BaAuZnGa2 in #119 | PET-MAD-S 1.6 (machine-learned potential) | energy of formation -0.5 eV per atom
Y2S in #186 | SevenNet-l3i5 (machine-learned potential) | energy of formation -1.3 eV per atom
4H-SnS2 in P63mc, +0.75% shear strain between [1-100] and [11-20] | r2SCAN+D3(BJ) | calculated smallest direct gap 1.880 eV [observed: unstrained SnS2 (P-3m1): smallest direct gap 2.88 eV (optical measurement)]
Rb2MgI3Cl in Immm | EV93 | mean electronic relative permittivity 3.034 | long-wavelength refractive index (mean over directions) 1.742